MnP-type palladium monogermanide(110) slab in Pnma, film 7.6 angstroms in thickness by r²SCAN+SOC (remark: doubtful: it includes the strain energy of another functional's geometry) => surface energy σ 1.3 J/m²
As1 S1 Th1(100) slab in P4/nmm, film 7.9 angstroms in thickness by r²SCAN+SOC (remark: doubtful: it includes the strain energy of another functional's geometry) => surface energy σ 0.9 J/m²
Al1 C1 Mo1 Ti1(11-20) slab in P63mc, film 6.0 angstroms in thickness by PBEsol => surface energy σ 2.9 J/m²
Cu2 Mg1 Se4 Si1(100) slab in I-42m, film 11.3 angstroms in thickness by PBEsol => electron affinity 4.6 eV
Cd1 I4 V1, neutral vanadium vacancy in a sheet, simulation box of 36 atoms by HSE06 => calculated HOMO-LUMO gap 1.344 eV, total spin moment m_s of the cell 13 μB, highest spin magnetic moment among all atomic sites 2.679 μB
Co8 Nb1 Ti3 in Cm, neutral Co vacancy (site 1 of 4), relative to the pure elements, supercell of 36 atoms by PBEsol => E_f 2.0 eV
Cs2 Ge1 I4(100) slab in I4/mmm, film 5.8 angstroms in thickness by LDA (remark: doubtful: it includes the strain energy of another functional's geometry) => surface energy σ 0.2 J/m²
Cr3 W1 in Fm-3m, neutral Cr vacancy (next to 8 Cr), W-rich limit, 32-atom supercell by r²SCAN (remark: doubtful: a missing or small moment may come from starting with too little spin, or none) => E_f 3.7 eV
Bi2 Ca1 Li2 Na2(11-20) slab in R-3m, film 4.9 angstroms in thickness by PBEsol => E_vac − E_VBM 3.2 eV
AlB6P5As2 in Cm by r²SCAN => electronic density of states near the Fermi level (within about 0.4 eV) 0.122 states/eV per atom
As1 P1 Ru1 in P2/m by r²SCAN => a 5.278 Å, unit-cell parameter b 2.952 Å, c lattice constant 6.059 Å
ordered Sn0.5Ge0.5SSe in P1 by HSE06+D3 => cell volume per atom 23 Å³/atom
Fe9 Se8 in Fm-3m by SOGGA (remark: doubtful) => net magnetization 0.8 μB per atom
ScPtAl in Pnma, (001) surface, 7.5 Å film by optPBE-vdW (remark: doubtful: it includes the strain energy of another functional's geometry) => surface energy σ 1.7 J/m²
Al1 Ga2 Pt4 Y1 in R-3m, In substituting for Al, 1/4 substitution by r²SCAN => a 4.280 Å, c lattice constant 25.96 Å, average distance from the dopant site to its 8 nearest neighbors 2.682 Å, relative change in volume per atom 1.647 %
Au1 La4 Pt3 in Pmm2, neutral Au on the La site (next to 7 Pt), relative to the pure elements, supercell of 32 atoms by HSE06 (remark: doubtful: it includes the strain energy of another functional's geometry) => E_f 1.7 eV
trilithium niobate (Li3NbO4) in I-43m by LDA (remark: doubtful: it includes the strain energy of another functional's geometry) => formation energy -2.7 eV/atom
praseodymium cuprate (Pr2CuO4) in I4/mmm by MACE-MPA-0 (machine-learned potential) => cell volume per atom 14 Å³/atom; vs observed: volume = 13.69 Å³/atom (diffraction)
Mo1 N3 Y1 in Ama2 by PBEsol => cell volume per atom 14 Å³/atom
diarsenic triselenide (As2Se3) in C2/m, Mn substituting for As (6-fold site), 1/12 substitution by PBEsol+DMFT => maximum dynamically screened moment of a d shell in the paramagnetic state 4.152 μB, max. instantaneous d moment 4.252 μB
Sc2SbAsS6 in Pm by HSE03 (remark: doubtful: it includes the strain energy of another functional's geometry) => E_mix (ref. ScSbS3 and ScAsS3, both P21/m) 5.916 meV/atom
Co1 Fe2 Ni1 Pt2 in P4mm by r²SCAN => a 2.678 Å, c lattice constant 10.82 Å, theoretical density 13.26 g/cm3, average nearest-neighbor distance ⟨d_NN⟩ 2.580 Å, minimum distance between any two atoms 2.476 Å
Hf1 Si8 Ti2 V1 in P1, neutral Ti vacancy (site 2 of 2), simulation box of 36 atoms by HISS => electronic density of states near the Fermi level (within about 0.4 eV) 0.219 states/eV per atom
Ba2 Cu1 F6 in Cmce, neutral F vacancy (12-fold site), simulation box of 36 atoms by r²SCAN => average nearest-neighbor outward relaxation at the defect site -0.073 Å, largest displacement of a host atom 0.374 Å